Simulation summary

Compound; Space group; Functional; Result; expt.
CaRh₄Ge₂; P4₂/mnm, No. 136; r2SCAN, harmonic; single-axis r.m.s. atomic displacement √⟨u²⟩ of Ge at T = 298 K (r2SCAN meta-GGA) 0.0722 Å; -
KSnAs; P6₃mc, No. 186; QSGW with the vertex; "vertex-corrected QSGW band gap 1.15 eV; lowest direct QP bandgap (QSGW incl. vertex correction) 1.18 eV"; optical gap 0.65 eV (from a Tauc plot for an indirect gap, at an unstated temperature, by diffuse reflectance)
CaNb2Tc3; P4/mmm; r²SCAN; bulk modulus B 140 GPa; -
Na₂In₂GeS₆; Cc, No. 9; HSE06+D3; average volume per atom 23.9 Å³ per atom; volume 25.07 Å³/atom (293 K, diffraction)